Simulation summary

AuGeTe4 (C2/m), (010)-plane biaxial strain: +2.4%; DFT-HSE06; theoretical band gap: 0.00 eV
PdTa (P4/nmm); DFT-PBEsol (remark: without LO-TO splitting); highest optical phonon frequency at Γ: 196 cm⁻¹
InSn3O (Pm-3m), (001)-plane biaxial strain: -2%; DFT-r2SCAN; lowest zone-center optical phonon frequency (negative if imaginary): -222.9 cm⁻¹
NbMo4Si (Amm2), -1% uniaxial strain along [001]; r2SCAN+SOC; atomic volume: 15.4 Å³/atom
AlIn3P4 (P-43m); DFT-PBEsol; atomic volume: 24.0 Å³/atom
CaNiF6 (R-3); DFT-r2SCAN; lowest zone-center optical phonon frequency (negative if imaginary): 119.2 cm⁻¹; ⟨ε_∞⟩: 2.703; polarization-averaged long-wavelength refractive index: 1.644; optical birefringence (extraordinary minus ordinary): 0.025
Zn2PdRh (P4/mmm); PET-OMAD-S (machine-learned potential); E_f: -0.53 eV per atom
Li2BaTe2 (I4/mmm); DFT-PBEsol; E_f: -1.31 eV per atom
HfBaSb2O8 (C2/m); DFT-PBEsol; Θ_D (elastic): 269.1 K
InS (Pnnm); r2SCANh (remark: doubtful: the result may owe much to the strain of another method's geometry); theoretical minimum direct band gap: 2.662 eV [measured: smallest direct gap 2.58 eV (orthorhombic, single crystal, 10 K, optical absorption)]
IrPSe (P2_13); PET-OMat-S (machine-learned potential); atomic volume: 16.7 Å³/atom
SnCd2SiAs4 (I-4); HISS; average electron effective mass: 0.07 m0